Task: estimate the PBE result for FeMoB8 [C2/m, #12].
Answer: density of states N(E) averaged over approximately EF ± 0.2 eV 0.102 states/eV per atom

Task: estimate the MACE-MPA-0+D3(BJ) (machine-learned potential) result for SnPbSr6O2 [P4/mmm, #123] (-1% [100] uniaxial strain).
Answer: mean atomic volume 27 A^3/atom

Q: What does PBE give for a sheet of TaWS4 (+1.5% uniaxial strain along a shortest lattice vector)?
A: The unit-cell edge length a is 3.322 Å, the cell length b is 5.658 Å, the average nearest-neighbor distance is 2.438 Å, the separation of the outermost nuclei along the surface normal is 3.124 Å, the minimum first-shell distance around W is 2.424 Å and the longest W bond length in the first coordination shell is 2.444 Å.

Q: What does PBE give for La3TiAl2O9 [P4/mmm]?
A: The density is 6.328 g/cm3, the average nearest-neighbor distance is 2.073 Å, the unit-cell edge length a is 3.869 Å, the c-axis length is 11.62 Å and the mean distance between the titanium site and the 6 closest atoms is 1.970 Å.

Q: What does PBEsol give for Bi2ZnSiO6 [R3, #146]?
A: The calculated E_gap is 2.9 eV.

Task: estimate the r2SCAN+D3(BJ)-ATM result for cubic diamond (carbon) (-1.5% biaxial strain parallel to (001)).
Answer: static k value 6
In experiments on C (diamond, Fd-3m), the static permittivity is 5.5 (undoped).

Task: estimate the PBEsol result for Y3Sc3GaN7 [R3m] (remark: doubtful: the gap is so narrow that the bands may be inverted).
Answer: conduction-band effective mass 0.26 m_e

Task: estimate the PBE result for ZrTiSrPbO6 [F-43m, #216] (remark: doubtful).
Answer: hole effective mass (harmonic mean over directions) 1.456 m_e

Q: What does PBEsol give for L12 Ni3Fe?
A: The density is 9.079 g/cm3, the average nearest-neighbor distance is 2.466 Å, the unit-cell edge length a is 3.488 Å and the mean distance between the iron site and the 12 closest atoms is 2.466 Å.
Experiment gives Ni3Fe (Pm-3m) a = 3.545 Å (diffraction).

Q: What does PBE0@PBE give for Zn3HgS4 [P3m1, #156] (+1% biaxial strain parallel to (10-10))?
A: The calculated E_gap is 2.6 eV.

Task: estimate the HSE06@PBE result for SnGeO4 [P21/c, #14] (+1.6% biaxial strain parallel to (001)).
Answer: calculated lowest direct bandgap 2.174 eV

Q: What does PET-OMAD-S (machine-learned potential) give for GeSiS2Se2 [C2] (C2 order with 50% unlike pairs)?
A: The VRH shear modulus G is 13.05 GPa, the modulus of elasticity (Hill average) is 32.49 GPa, the Γ-point frequency of the computational cell's topmost phonon branch is 505.4 cm-1, the energy relative to the C2 ordering with 67% unlike pairs is 2.269 meV atom⁻¹, the Poisson's ratio νH in the Hill approximation is 0.244 and the longitudinal sound speed in the polycrystalline material is 3.249 km s⁻¹.

Q: What does HSE06@PBE give for alpha-trisilicon tetranitride (-0.8% biaxial strain parallel to (10-10))?
A: The calculated E_gap is 6.0 eV.
In experiments on unstrained Si3N4 (P31c), the optical gap is 5.6 eV (powder, diffuse reflectance edge).

Task: estimate the PW91 result for In4FeMnO8 [F-43m, #216] (+2% biaxial strain in (001), no Poisson relaxation) (remark: not the ground state).
Answer: net magnetization 0.7 μ_B/atom

Q: What does SevenNet-l3i5 (machine-learned potential) give for Cs3LaBr6 [Fm-3m] (remark: without LO-TO splitting)?
A: The maximum zone-center phonon frequency (no LO-TO splitting) is 163 cm-1.

Task: estimate the PBE result for a sheet of BiSbSeTe2 (uniaxial strain εxx = +3%, x ∥ shortest lattice vector).
Answer: IP 5.2 eV